Simulation summary

Q: What does optB88-vdW give for NbMoN2I2 (space group P-6m2, hexagonal) (remark: doubtful: it includes the strain energy of another functional's geometry)?
A: The ΔH_f is 0.15 eV/atom.

Q: What does PBE+D4 give for CsCuI3 (space group C222_1, orthorhombic) (in the unit cell of CsCuBr3)?
A: The N(E) within ~0.4 eV of E_F is 0.429 states/eV per atom.

Task: estimate the PBEsol result for Sr2HfTiO6 (space group Pmm2, orthorhombic).
Answer: longest Hf bond length in the first coordination shell 2.064 Å

Q: What does GFN1-xTB (tight binding) give for ScB5P6 (space group P-62m) (remark: without LO-TO splitting)?
A: The highest-frequency Γ mode without LO–TO splitting is 878 1/cm.

Q: What does LAK give for Ti2PtZn (space group P4mm, tetragonal)?
A: The calculated band-gap energy is 0.00 eV.

Task: estimate the PBE result for TiOSe (space group F-43m, cubic) (in the unit cell of ZrOSe) (remark: without LO-TO splitting).
Answer: highest-frequency Γ mode without LO–TO splitting 217 1/cm

Task: estimate the PBEsol+D3 result for Hg2SSe (space group P-4m2) (-0.5% biaxial strain in the (001) plane).
Answer: lowest optical-branch frequency at the BZ center (negative for an imaginary mode) 21.21 1/cm

Q: What does mBJ give for Sc2Y2AlN5 (space group C2/m)?
A: The average electron effective mass is 0.36 m0.

Task: estimate the PBEsol result for antiperovskite Cr3GaN ((001) plane strained biaxially by +2%).
Answer: calculated band-gap energy 0.00 eV

Task: estimate the GFN1-xTB (tight binding) result for In3Ga2AlN6 (space group Cm) (-1% uniaxial strain along [001]).
Answer: elastic strain energy 0.398 meV/atom and uniaxial stress (+ tensile, − compressive) -0.843 GPa

Task: estimate the LDA result for CdGePAs (space group R3m) (remark: doubtful: it includes the strain energy of another functional's geometry).
Answer: ΔH_f 0.11 eV/atom

Task: estimate the PBEsol result for La2ScAlO6 (space group R-3, rhombohedral).
Answer: lattice parameter a 5.556 Å, unit-cell parameter c 13.36 Å, mass density 6.218 g/cm3, average nearest-neighbour interatomic distance 2.024 Å, shortest O nearest-neighbour distance 1.911 Å and longest O bond length in the first coordination shell 2.068 Å

Task: estimate the PW91 result for rock-salt TiN (space group Fm-3m).
Answer: C44 166.1 GPa, Poisson's ratio (Voigt–Reuss–Hill average) 0.224, longitudinal wave speed c_L in a polycrystal 9.967 km s⁻¹, speed of sound (shear waves, polycrystal) 5.945 km s⁻¹ and elastic-constant Debye temperature T_D 920.2 K
Experimentally, it has a C44 of 163 GPa (cubic), a Poisson's ratio of 0.22, a longitudinal speed of sound of 9.4 km/s (Brillouin scattering), a transverse speed of sound of 5.72 km/s (Brillouin scattering) and a Debye temperature of 636 K (B1, calorimetric, computed per mole of metal atoms only, low-temperature specific heat).

Q: What does PET-OMAD-S+D3(BJ) (machine-learned potential) give for MgCdS2 (space group I-42d, tetragonal)?
A: The ΔH_f is -1.08 eV/atom.

Task: estimate the PBE result for Al2GeSiO7 (space group Cm, monoclinic) (remark: doubtful).
Answer: harmonic mean of the directional hole effective masses 1.939 m0

Task: estimate the PBEsol result for MgZn4SSe4 (space group Imm2, orthorhombic).
Answer: harmonic mean of the directional hole effective masses 0.305 m0

Task: estimate the PW91+U result for CrMoO6 (space group P4/mmm) (on the lattice of WMoO6).
Answer: N(E) within ~0.2 eV of E_F 0.610 states/eV per atom and maximum local spin moment 1.749 Bohr magnetons

Q: What does SevenNet-0+D3(BJ) (machine-learned potential) give for α-GaPO4 ((0001) plane strained biaxially by +1.5%)?
A: The elastic strain energy is 1.211 meV/atom and the average of the two in-plane principal stresses (tension taken as positive) is 0.966 GPa.

Q: What does MACE-MPA-0 (machine-learned potential) give for TiCoCu2 (space group P4mm) (+1% biaxial strain in the (001) plane)?
A: The average volume per atom is 12.8 Å³ per atom.

Task: estimate the r2SCAN result for alpha-NiS (space group P6_3/mmc, hexagonal) ((0001) plane strained biaxially by +2.4%).
Answer: N(E) within ~0.2 eV of E_F 0.659 states/eV per atom, average Fermi velocity 3.466 10⁵ m/s, elastic strain energy 11.08 meV/atom and average of the two in-plane principal stresses (tension taken as positive) 5.536 GPa

Q: What does PET-OMAD-S (machine-learned potential) give for Bi4Sb (space group I4/mmm, tetragonal)?
A: The G_VRH is 10.71 GPa, the Hill Young's modulus E_H is 30.30 GPa, the C11 is 65.14 GPa, the C12 is 57.46 GPa, the C13 is 56.06 GPa and the C33 is 64.59 GPa.

Task: estimate the PBE+U result for NaAgNiO2 (space group Cmc21).
Answer: ΔH_f -0.89 eV/atom

Q: What does r2SCAN give for zinc-blende SiGe (space group F-43m, cubic)?
A: The G_VRH is 63.42 GPa, the Hill Young's modulus E_H is 152.0 GPa, the ΔE (vs. P3m1 phase) is -5.33 meV/atom, the Poisson's ratio (Voigt–Reuss–Hill average) is 0.198 and the empirical Vickers hardness estimate is 9.577 GPa.

Q: What does LDA give for WCrO6 (space group P2_1/m, monoclinic) ((001) plane strained biaxially by +2%)?
A: The harmonic mean of the directional hole effective masses is 1.825 m0.

Q: What does PBE give for MgZnO2 (space group P-4m2, tetragonal) ((001) biaxial strain, ε_∥ = +1%, ε_⊥ = 0)?
A: The elastic strain energy is 1.792 meV/atom and the average of the two in-plane principal stresses (tension taken as positive) is 2.522 GPa.

Q: What does PBE0@PBE give for a freestanding sheet of Sn3PbS2Se2 (under an in-plane biaxial strain of -0.75%) (remark: doubtful)?
A: The ionization energy is 4.94 eV.

Task: estimate the PBEsol result for YF3 (space group P-3m1).
Answer: static dielectric constant ε_0 10.1
Experimentally, YF3 (Pnma) has a static permittivity of 9.723 (along b, 295 K, polarized infrared reflectance).

Task: estimate the PBE+U result for RbLi2CrO3 (space group Cmcm, orthorhombic).
Answer: lattice parameter a 8.825 Å, b lattice parameter 6.787 Å and unit-cell parameter c 6.223 Å

Q: What does MACE-MPA-0 (machine-learned potential) give for K5Sr2As3 (space group I4/mmm)?
A: The average volume per atom is 35.9 Å³ per atom.

Q: What does PET-OMat-S (machine-learned potential) give for Ta2Co (space group I4/mcm, tetragonal)?
A: The average volume per atom is 15.5 Å³ per atom.
As measured, it has a volume of 15.49 Å³/atom (diffraction).

Task: estimate the PBEsol result for Ta2O5 (space group Pmm2, orthorhombic) (+1% [001] uniaxial strain).
Answer: average volume per atom 12.4 Å³ per atom
Experiment gives unstrained Ta2O5 (Pmmm) a volume of 12.73 Å³/atom (diffraction).

Task: estimate the r2SCAN+rVV10 result for V4GeSn3 (space group Cm, monoclinic).
Answer: ΔH_f 0.31 eV/atom